Calculated properties

DFT-r2SCAN gives hexagonal AgS$_2$V (No. 194) a reflectance R at λ = 589 nm of 33.49 %, an index of refraction n for 589 nm light of 2.433, a k (589 nm) of 1.687, an index of refraction n for 193 nm light of 1.263 and a k (193 nm) of 1.987.
DFT-r2SCAN gives ZrSi (Cmmm) an average DOS within approximately ±0.2 eV of the Fermi level of 0.404 states/eV per atom and an avg. Fermi velocity v$_F$ of 4.787 10⁵ m/s.
CHGNet 0.3.0 (machine-learned potential) gives trigonal Cs$_2$F$_6$Re (No. 164) ((0001) in-plane biaxial strain of -0.75%) an atomic volume of 20.1 Å3/atom.
r²SCAN+D3(BJ) predicts that monoclinic SbSe$_2$ (No. 12) (in the AsSe$_2$ lattice) (remark: doubtful: the cell's symmetry or starting geometry may have kept it from a lower structure) has a harmonic mean of the directional hole effective masses of 0.264 m0.
PBEsol+SOC gives orthorhombic Au$_5$Co$_2$Si (No. 55) an average DOS within approximately ±0.4 eV of the Fermi level of 0.758 states/eV per atom, a maximum site-projected spin moment of 0.984 Bohr magnetons and a largest orbital moment magnitude on any atom of 0.050 Bohr magnetons.
PBEsol+D3(BJ) predicts that trigonal Ga$_3$SSe$_2$ (No. 156) ((0001) in-plane biaxial strain of +0.75%) has an atomic volume of 22.4 Å3/atom.
r²SCAN+rVV10+SOC predicts that monoclinic Lu$_2$O$_7$Si$_2$ (No. 12) has an atomic volume of 12.4 Å3/atom. Experiment gives it a volume of 12.51 Å³/atom (293 K, diffraction).
r²SCAN+D3(BJ) predicts that V5Te2 (I4/mmm) has a ρ of 7.072 g/cm^3, a mean nearest-neighbour distance of 2.651 Å, a unit-cell edge length a of 3.189 Å, a unit-cell edge length c of 23.55 Å and an average distance from the Te site to its 5 nearest neighbors of 2.761 Å.
DFT-r2SCAN gives rhombohedral FeO$_6$Pb$_2$Zn (No. 146) (-1.5% axial strain in the [0001] direction) an average DOS within approximately ±0.2 eV of the Fermi level of 0.187 states/eV per atom, a spin polarization ratio near the Fermi energy of -83.10 %, a maximum site-projected spin moment of 3.976 Bohr magnetons, an elastic strain energy of 1.329 meV/atom and an applied uniaxial stress (σ > 0 for tension) of -2.014 GPa.
LAK predicts that monoclinic Hf$_2$O$_9$Pb$_3$Zr (No. 8) (remark: doubtful: it includes the strain energy of another functional's geometry) has a formation energy from the elements of -2.92 eV/atom.
AM05 predicts that tetragonal AlCoRuV (No. 99) (remark: doubtful: it includes the strain energy of another functional's geometry) has a formation energy from the elements of -0.45 eV/atom.
DFT-HSE06 predicts that cubic Ag$_3$Co$_5$Sn$_4$Zr$_4$ (No. 215) has an average DOS within approximately ±0.4 eV of the Fermi level of 0.322 states/eV per atom, a spin polarization ratio near the Fermi energy of -12.40 % and a maximum site-projected spin moment of 1.940 Bohr magnetons.
DFT-r2SCAN gives tetragonal Hg$_4$S$_2$Se$_3$Zn (No. 119) a unit-cell edge length a of 4.196 Å, a unit-cell edge length c of 30.30 Å, a ρ of 7.277 g/cm^3 and a mean nearest-neighbour distance of 2.565 Å.
DFT (LDA) gives orthorhombic Hf$_2$MnNi$_2$ (No. 71) an average DOS within approximately ±0.2 eV of the Fermi level of 1.136 states/eV per atom, a spin polarization ratio near the Fermi energy of -16.28 % and a maximum site-projected spin moment of 2.674 Bohr magnetons.
SevenNet-0 (machine-learned potential) predicts that N1 Pb2 Sb1 Zn1 (P2$_{1}$/m, No. 11) has a formation energy from the elements of 0.18 eV/atom.
SOGGA gives trigonal Al$_2$Cu$_3$PdZr$_2$ (No. 156) an atomic volume of 15.4 Å3/atom.
DFT-r2SCAN predicts that LaScWO6 (P312) (remark: doubtful) has an average electron effective mass of 3.15 m0.
vdW-DF-cx predicts that rock salt MgS (No. 225) (remark: doubtful: it includes the strain energy of another functional's geometry) has a relative total energy (P3m1 phase taken as zero) of -85.34 meV/atom.
DFT-PBEsol gives monoclinic HfMg$_2$N$_4$Zr (No. 10) ((001) in-plane biaxial strain of -1%) a harmonic mean of the directional hole effective masses of 0.469 m0, an elastic strain energy of 3.241 meV/atom and an average in-plane stress (σ$_{xx}$ + σ$_{yy}$)/2 (tensile > 0) of -4.713 GPa.
HSE06+D3 predicts that trigonal Mo$_2$Se$_4$Te$_2$W (No. 156) (+3.6% axial strain in the [11$\bar{2}$0] direction) has a computed band-gap energy of 0.67 eV.
MACE-MPA-0 (machine-learned potential) gives Co2Ni (P-3m1) an atomic volume of 10.9 Å3/atom.
DFT-HSE06 predicts that trigonal Ge$_2$PbSSe$_2$ (No. 156) has a computed band-gap energy of 0.32 eV.
DFT-r2SCAN predicts that tetragonal OSSb (No. 139) (pressure: 6 GPa) has an average DOS within approximately ±0.2 eV of the Fermi level of 0.077 states/eV per atom.
r²SCAN+D3(BJ) predicts that C10H6O6 (C2/c) (at 6 GPa) has a computed minimum direct band gap of 2.144 eV.